DFT results

Task: estimate the PBE0 result for iron disilicide (space group #136).
Answer: theoretical band gap 1.88 eV
In the lab, FeSi2 (orthorhombic β, Cmce) shows a band gap of 0.85 eV (298 K, direct).

Task: estimate the HSE06 result for Ag4 Al1 (space group #71) (under 5 GPa) (remark: without LO-TO splitting).
Answer: highest-frequency Γ mode without LO–TO splitting 222 1/cm

Task: estimate the GW (G0W0 from HSE06) result for Ag1 H6 Rb2 Rh1 (space group #164).
Answer: theoretical min. direct gap 4.599 eV

Task: estimate the r²SCAN+D3(BJ) result for Ce1 I1 N1 (space group #129) (remark: without LO-TO splitting).
Answer: highest-frequency Γ mode without LO–TO splitting 545 1/cm

Task: estimate the PET-MAD-S 1.6 (machine-learned potential) result for CuAl2-type Ta2Ni (+1.5% biaxial strain parallel to (001)).
Answer: E_strain 7.584 meV/atom and mean biaxial stress (tension positive) 5.227 GPa

Q: What does HSE06 give for In1 O4 W1 (space group #65)?
A: The theoretical band gap is 0.00 eV.

Task: estimate the HSE06+D3(BJ) result for BiAsTe3 (space group Cm).
Answer: enthalpy of formation -0.09 eV/atom

Q: What does HSE06 give for wurtzite cadmium selenide (space group #186) (-0.5% biaxial strain parallel to (11-20))?
A: The theoretical band gap is 1.58 eV.
In experiments on unstrained CdSe (hexagonal, P63mc), the band gap is 1.7 eV.

Q: What does HSE06 give for C4 Nb1 Ti7 (space group #160)?
A: The K0 is 159 GPa.

Q: What does optPBE-vdW give for Be2ZnCdS4 (space group Pm)?
A: The enthalpy of formation is -0.99 eV/atom.

Task: estimate the HSE06 result for RaAuSeF (space group P4/nmm) (remark: without LO-TO splitting).
Answer: highest-frequency Γ mode without LO–TO splitting 244 1/cm

Task: estimate the r²SCAN+D3(BJ) result for Mg1 S4 Zn3 (space group #160).
Answer: theoretical min. direct gap 2.902 eV
When Zn0.75Mg0.25S (alloy, P63mc) is measured, the band gap is 3.95 eV (film, 300 K, optical transmission).

Q: What does r²SCAN+rVV10 give for AlGaV2O8 (space group Cm)?
A: The mean atomic volume is 10.9 Å3/atom.

Q: What does PET-OMat-S (machine-learned potential) give for C1 Si1 Sn6 (space group #156) (-0.75% biaxial strain parallel to (0001))?
A: The E_strain is 0.669 meV/atom and the mean biaxial stress (tension positive) is -0.498 GPa.

Task: estimate the vdW-DF-cx result for Au2 Nb3 Ta1 (space group #38).
Answer: mean atomic volume 17.3 Å3/atom

Task: estimate the PBEsol result for C3 Hf1 Nb1 V1 (space group #164).
Answer: K0 292 GPa